{"compound": "KTlO2", "space_group": "R-3m", "method": "GGA-PBE", "average volume per atom [A^3/atom]": 16.4}
{"compound": "CeMnGe", "space_group": "P4/nmm", "method": "GGA-PBE", "theoretical density [g/cm³]": 7.22, "energy above the lowest-energy combination of other phases [meV per atom]": 50, "cohesive energy E_c [eV atom⁻¹]": 4.43, "D(E_F) [per eV per atom]": 2.44}
{"compound": "Rb2GeBr6", "space_group": "No. 225", "method": "GGA-PBE", "average volume per atom [A^3/atom]": 35.0}
{"compound": "ScZrAsP", "space_group": "P4/mmm", "method": "r²SCAN", "average volume per atom [A^3/atom]": 19.4}
{"compound": "ZnIn2Te4", "space_group": "I-4", "method": "r2SCAN+rVV10", "theoretical density [g/cm³]": 5.72, "energy above the lowest-energy combination of other phases [meV per atom]": -25, "cohesive energy E_c [eV atom⁻¹]": 2.90, "measured": "density 5.82 g/cm³ (thiogallate)"}
{"compound": "Si3O4BrCl3", "space_group": "No. 5", "method": "PBE0", "calculated direct gap E_g^dir [eV]": 7.58, "theoretical density [g/cm³]": 1.73}
{"compound": "NaYRuH6", "space_group": "F-43m", "method": "r²SCAN", "theoretical density [g/cm³]": 4.25, "cohesive energy E_c [eV atom⁻¹]": 3.43}
{"compound": "MnNaCl3", "space_group": "No. 188", "method": "r2SCAN+U", "average volume per atom [A^3/atom]": 24.5, "measured": "MnNaCl3 (R-3): volume 23.36 Å³/atom (diffraction)"}
{"compound": "Sn2K3O4F3", "space_group": "No. 139", "method": "r2SCAN+rVV10", "average volume per atom [A^3/atom]": 14.6}
{"compound": "BeAuNb5Si", "space_group": "No. 69", "method": "r²SCAN", "E_form [eV atom⁻¹]": -0.32}
{"compound": "VAlCsF6", "space_group": "No. 74", "method": "r2SCAN+U", "average volume per atom [A^3/atom]": 14.8}
{"compound": "PrKTe4", "space_group": "No. 125", "method": "r²SCAN", "E_form [eV atom⁻¹]": -1.15}